Simulation summary

Compound; Symmetry; System; Method; Calculated bandgap [eV]; lab value
Co₂Mo₄Nb₅Ti; No. 107; -; hybrid DFT (HSE06); 0.0; -
HfSe₂Te₂Zr; No. 6; 2D sheet, 4L; DFT (LDA); 0.0; -
Al₂As₄Ba₂Mg; No. 12; -; hybrid DFT (HSE06); 0.9; -
CaGa₂Ni₂; No. 69; -; DFT (PBEsol); 0.0; -
VWSi4; P4/mmm; (101) surface, 8.8 Å film; DFT (PBEsol); 0.0; -
AuO; No. 14; (110)-oriented surface, 10.9-Å-thick slab; HISS; 0.7; -
As₇BiSe₁₂; No. 6; -; hybrid DFT (HSE06); 1.2; -
Al₄Fe₃Mn₂; No. 164; (101̄0)-oriented surface, 3.5-Å-thick slab; HISS; 0.0; -
MoRh₄Zr₅; No. 123; (110)-oriented surface, 4.7-Å-thick slab; rMS-RPBEl; 0.0; -
F₆SrTi; No. 166; -; DFT (PBEsol); 4.4; -
Co₃Mn₄Ni; No. 139; (100)-oriented surface, 8.0-Å-thick slab; DFT (PBEsol); 0.0; -
BiPt₂SbSe₂; No. 6; -; TPSS; 0.0; -
Sc8Ir2CuAu3In2; Pm; -; hybrid DFT (HSE06); 0.0; -
MnTa₂; No. 139; (001)-oriented surface, 4.8-Å-thick slab; r2SCAN+SOC; 0.0; -
BBaPd₄; No. 62; (001)-oriented surface, 17.9-Å-thick slab; r2SCAN+SOC; 0.0; -
NiAgAl3; R3m; (11-20) surface, 5.7 Å film; BEEF-vdW; 0.0; -
CaNbO₃; No. 161; (112̄0)-oriented surface, 5.6-Å-thick slab; hybrid DFT (HSE06); 0.0; -
ordered Cd₀.₆Hg₀.₄Se; No. 160; (112̄0)-oriented surface, 4.3-Å-thick slab; hybrid DFT (HSE06); 2.3; -
AgCu₃Hg₂Sn₂Te₈; No. 5; -; HSE12; 0.6; -
CuIn₂Ni₂; -; thin film exposing the (112̄0) face, roughly 8 angstroms thick, using the ordered phase's crystallographic axes, outermost indium atoms replaced by tin; DFT (PBEsol); 0.0; -
VSnS4; P21/c; (001) surface, 9.3 Å film; hybrid DFT (HSE06); 0.0; -
Au₂BaCa₂; No. 36; (010)-oriented surface, 14.6-Å-thick slab; DFT (LDA); 0.0; -
OTi₃Zn₂; No. 213; (001)-oriented surface, 6.7-Å-thick slab; hybrid DFT (HSE06); 0.0; -
ordered Ga₀.₅Al₀.₅As; No. 164; (112̄0)-oriented surface, 11.2-Å-thick slab; DFT (PBEsol); 0.0; -
Pd₃S₂Te; No. 155; -; hybrid DFT (HSE06); 0.0; -
AgAlCdTe₃; No. 8; (010)-oriented surface, 11.1-Å-thick slab; hybrid DFT (HSE06); 2.3; -
Zn5CdB2P2O14; P1; -; hybrid DFT (HSE06); 5.0; -
TiZn₃; No. 194; -; N12-SX; 0.0; -
NiO₄W; No. 14; (010)-oriented surface, 4.7-Å-thick slab; hybrid DFT (HSE06); 4.5; NiO4W (P2/c): optical gap = 3.0 eV (from a Tauc plot that assumes an indirect gap, at room temperature, by optical absorption, on a platelet of compacted powder)
AuGaZn₂; No. 123; (110)-oriented surface, 12.3-Å-thick slab; DFT (r2SCAN); 0.0; -
CsFI; No. 139; (110)-oriented surface, 9.3-Å-thick slab; HSE12; 3.7; -
HfS₆SnZr; No. 146; -; rVV10; 0.3; -